| crystal | space group | case | experiment | theory | remark | result |
|---|---|---|---|---|---|---|
| tungsten silicide (WSi2) | Pnma | -0.8% biaxial strain in the (001) plane | unstrained WSi2 (I4/mmm): volume = 13.48 Å³/atom (diffraction) | r2SCAN meta-GGA | - | V/N 13.9 A^3/atom |
| Na4K2I5Cl | C2/m | - | - | DFT (PBEsol) | - | harmonic average of the effective mass of holes over crystal directions 0.894 m_e |
| TiMo2SSe5 | P3m1 | - | - | r2SCAN+rVV10 | - | formation enthalpy -0.79 eV atom⁻¹ |
| Hf2CAs | P63/mmc | +2% biaxial strain in the (0001) plane | - | r2SCAN meta-GGA | - | unit cell dimension a 3.517 Å; unit-cell parameter c 12.15 Å; D_calc 11.33 g/cc; mean nearest-neighbour (NN) spacing 2.458 Å; distance from hafnium to the closest atom in its first coordination shell 2.370 Å; longest Hf bond length in the first coordination shell 2.370 Å |
| Ba3SSe2 | P-3m1 | - | - | DFT-LDA | - | min. optical phonon freq. at Γ (imag. as negative) 65.56 cm-1 |
| Mn2IrRh2PtAl2 | P-4m2 | P-4m2 order with 100% unlike pairs | - | DFT (PBEsol) | - | V/N 13.6 A^3/atom |
| strontium iron chromium oxide (SrFeCr2O8) | P-3m1 | +2% uniaxial strain along [11-20] | - | DFT-LDA | - | DOS within ~0.4 eV of EF 0.267 states/eV per atom; spin polarization P close to the Fermi level -98.41 %; maximum site-projected spin moment 3.498 μB |
| C6H14F2N2O10Sn2 | P-1 | at 2 GPa | - | rev-vdW-DF2 | doubtful | electron effective mass 2.95 m_e |